{"compound": "ZrMo2O8", "space_group": "C2/c", "system": "-1.5% uniaxial strain along [001]", "method": "r²SCAN+rVV10", "theoretical band gap Eg [eV]": 3.33}
{"compound": "PdY", "space_group": "Cmcm", "system": "on the lattice of YNi", "method": "HSE06", "remark": "doubtful: it relaxed to a cell whose proportions differ from the given one's by over 8%", "theoretical band gap Eg [eV]": 0.00}
{"compound": "PtSn₃S₆Se₂", "space_group": "P3m1", "system": "+2.4% uniaxial strain along [11-20]", "method": "LDA", "theoretical band gap Eg [eV]": 0.00}
{"compound": "Au₂LaB₂C", "space_group": "I4/mmm", "method": "LDA", "theoretical band gap Eg [eV]": 0.00}
{"compound": "BiAgNa₂", "space_group": "Cmcm", "method": "evGW0@r²SCAN", "theoretical band gap Eg [eV]": 0.68}
{"compound": "HfSe₂", "space_group": "R-3m", "observed": "HfSe2 (1T octahedral layered, P-3m1): band gap 1.13 eV", "method": "HSE06+D3", "remark": "doubtful: two programs disagree under rev-vdW-DF2", "theoretical band gap Eg [eV]": 1.06}
{"compound": "ordered In₀.₅Ga₀.₅Sb", "space_group": "P2/m", "observed": "In0.5Ga0.5Sb (alloy, F-43m): band gap 0.43 eV", "method": "mBEEF", "theoretical band gap Eg [eV]": 0.00}
{"compound": "ordered InP₀.₈Sb₀.₂", "space_group": "Cm", "system": "+2% uniaxial strain along [100]", "method": "HSE06", "theoretical band gap Eg [eV]": 0.61}
{"compound": "B₂NAs", "space_group": "P-4m2", "method": "r²SCAN+rVV10", "remark": "doubtful: the gap is so narrow that the bands may be crossed or inverted", "theoretical band gap Eg [eV]": 0.11}
{"compound": "ordered Sr₁.₅Ca₀.₅Li", "space_group": "P4/mmm", "method": "BEEF-vdW", "theoretical band gap Eg [eV]": 0.00}
{"compound": "Al₂InNiZn₂Ti₃", "space_group": "Amm2", "method": "optPBE-vdW", "theoretical band gap Eg [eV]": 0.00}
{"compound": "MoO3", "space_group": "Cc", "observed": "MoO3 (Pnma): band gap 2.9 eV", "method": "HISS", "theoretical band gap Eg [eV]": 4.27}
{"compound": "RhAsSe", "space_group": "P2₁3", "method": "MS-B86bl", "theoretical band gap Eg [eV]": 1.04}
{"compound": "Pb2CrO4", "space_group": "I4/mmm", "method": "r2SCAN", "theoretical band gap Eg [eV]": 0.00}
{"compound": "Pb₃ZnMg₂Se₃Te₃", "space_group": "Cm", "system": "on the lattice of Mg2ZnCd3Se3Te3", "method": "PBEsol", "theoretical band gap Eg [eV]": 0.54}
{"compound": "AlBN₂", "space_group": "Pm", "system": "+2.4% biaxial strain in the (100) plane", "method": "DD-PBE0", "theoretical band gap Eg [eV]": 3.18}
{"compound": "YCuC2", "space_group": "Amm2", "method": "HISS", "theoretical band gap Eg [eV]": 0.00}
{"compound": "Pt₃K₂Se₄", "space_group": "Fmmm", "method": "vdW-DF-cx", "theoretical band gap Eg [eV]": 0.68}
{"compound": "Ba3CaO4", "space_group": "Cmmm", "method": "PBEsol+D3(BJ)", "theoretical band gap Eg [eV]": 1.58}
{"compound": "Rh₂BaGeAs", "space_group": "I4mm", "system": "+3% biaxial strain in the (001) plane", "method": "HSE06", "theoretical band gap Eg [eV]": 0.00}
{"compound": "InGa6As5Sb2", "space_group": "Imm2", "system": "at 1.5 GPa", "method": "PBEsol", "theoretical band gap Eg [eV]": 0.00}
{"compound": "CsKNaAs", "space_group": "P-3m1", "system": "on the lattice of CsKNaP", "method": "PBEsol", "remark": "doubtful: it relaxed to a cell whose proportions differ from the given one's by over 8%", "theoretical band gap Eg [eV]": 0.38}
{"compound": "AlGaBAs₃", "space_group": "P3m1", "system": "-1.5% biaxial strain in the (0001) plane", "method": "LC-ωPBE", "theoretical band gap Eg [eV]": 5.74}
{"compound": "ordered Cd₀.₅Hg₀.₅Te", "space_group": "P-4m2", "system": "1 + 1 superlattice", "method": "HSE06", "theoretical band gap Eg [eV]": 0.66}
{"compound": "Cd₃Au₂", "space_group": "P-3m1", "method": "HSE03", "theoretical band gap Eg [eV]": 0.00}
{"compound": "InPtCu₂", "space_group": "I4/mmm", "method": "HSE06", "theoretical band gap Eg [eV]": 0.00}
{"compound": "Au2Cu2SnSb", "space_group": "I4mm", "system": "+2% biaxial strain in the (001) plane", "method": "r²SCAN-L", "theoretical band gap Eg [eV]": 0.00}
{"compound": "HfSi2GeO8", "space_group": "Cmm2", "method": "LC-ωPBE", "theoretical band gap Eg [eV]": 10.45}
{"compound": "Ag₃Rb₂FrAs₂", "space_group": "R-3m", "system": "on the lattice of FrRb2Ag3P2", "method": "LAK", "theoretical band gap Eg [eV]": 1.61}
{"compound": "SrZrO3", "space_group": "R-3", "method": "PBEsol", "theoretical band gap Eg [eV]": 4.72}
{"compound": "RbRuO3", "space_group": "R-3m", "method": "PBEsol+DMFT", "theoretical band gap Eg [eV]": 0.00}
{"compound": "AuPtCa₂P₂", "space_group": "P-6m2", "system": "+1.5% biaxial strain in the (001) plane", "method": "r2SCAN", "theoretical band gap Eg [eV]": 0.00}